formula & symmetry & system & method & remark & ΔEf [eV per atom] & experiment \\
\hline
orthorhombic PtTiSi & Pnma, #62 & - & PET-OMat-S (machine-learned potential) & - & -1.00 & - \\
orthorhombic Ni4Fe6Re2Pr & Immm, #71 & - & GGA-PBE & - & 0.00 & - \\
CaPbH4 & P-6m2 & - & GGA-PBEsol & doubtful: it includes the strain energy of another functional's geometry & -0.12 & - \\
monoclinic Al2YSc2N5 & C2/m, #12 & - & PET-MAD-S 1.6+D3(BJ) (machine-learned potential) & - & -1.80 & - \\
trigonal Cd6SSe2Te3 & P3m1, #156 & - & GGA-PBEsol & - & -0.46 & - \\
tetragonal MgSnO2 & P4mm, #99 & - & rev-vdW-DF2 & - & -1.95 & - \\
monoclinic MoWTe4 & Pm, #6 & - & SevenNet-l3i5 (machine-learned potential) & doubtful: it includes the strain energy of another functional's geometry & -0.20 & - \\
orthorhombic Nb2V2SrO9 & Aea2, #41 & - & PBE+U & - & -2.89 & - \\
hexagonal NaCl & P6_3/mmc, #194 & wurtzite starting geometry & PET-OMat-S+D3(BJ) (machine-learned potential) & - & -2.01 & NaCl (Fm-3m): formation enthalpy -411.2 kJ/mol (298 K, Kubaschewski thermochemical tables) \\
orthorhombic NiTiSi & - & - & GGA-PBE & doubtful: it includes the strain energy of another functional's geometry & -0.83 & - \\
trigonal Ge4SnC3 & P3m1, #156 & - & r²SCAN & doubtful: it includes the strain energy of another functional's geometry & 0.68 & - \\
sillimanite (Al2SiO5) & Pnma & - & MACE-MPA-0 (machine-learned potential) & - & -3.10 & formation enthalpy -2585.8 kJ/mol (sillimanite, 298.15 K) \\
orthorhombic NbZr2SiO8 & Cmmm, #65 & - & r²SCAN & doubtful: it includes the strain energy of another functional's geometry & -3.12 & - \\
cubic Cr4AlLiS8 & F-43m, #216 & - & GGA-PBE & - & -0.87 & - \\
LaBiAl2O6 & R32 & - & revPBE & doubtful: it includes the strain energy of another functional's geometry & -2.47 & - \\
InGaAlSb3 & P3m1 & - & GGA-PBEsol & - & -0.08 & - \\
monoclinic Mo2WN3 & Cm, #8 & - & GGA-PBEsol & doubtful: it includes the strain energy of another functional's geometry & -0.54 & - \\
tetragonal Pb2SSe & P-4m2, #115 & - & GGA-PBE & - & -0.38 & - \\
Li2LaCd & Fm-3m & - & RPBE+D3 & - & -0.18 & - \\
β-Y2Si2O7 & C2/m & - & SevenNet-0 (machine-learned potential) & - & -3.26 & - \\
RuPtS4 & Cmmm & - & GGA-PBE & doubtful: it includes the strain energy of another functional's geometry & -0.11 & - \\
SnGeSi2O8 & Imm2 & - & GGA-PBE & - & -1.91 & - \\
monoclinic NiCoFe2B4 & Pm, #6 & - & MACE-MPA-0 (machine-learned potential) & - & -0.33 & - \\
rhombohedral Sb2SeTe2 & R3m, #160 & - & PBE+D3(BJ)+SOC & doubtful: it includes the strain energy of another functional's geometry & -0.16 & - \\
trigonal Cd4Se3Te & P3m1, #156 & - & GGA-PBE & - & -0.57 & - \\
Sr2F3Cl & R3m & - & SevenNet-0 (machine-learned potential) & - & -3.55 & - \\
AlB2N3 & Fmm2 & - & rev-vdW-DF2 & - & -1.15 & - \\
WMo3Se6Te2 & P3m1 & - & r²SCAN & doubtful: it includes the strain energy of another functional's geometry & -0.57 & - \\
tetragonal MoRuN & P4/nmm, #129 & - & GGA-PBEsol & - & 0.23 & - \\
cubic Au2Ge & Fd-3m, #227 & - & r²SCAN & doubtful: it includes the strain energy of another functional's geometry & 0.34 & - \\
trigonal Zn3Hg3SeTe5 & P3m1, #156 & - & WC & - & -0.20 & - \\
cubic CoFeVGe & F-43m, #216 & - & SevenNet-l3i5 (machine-learned potential) & - & -0.26 & - \\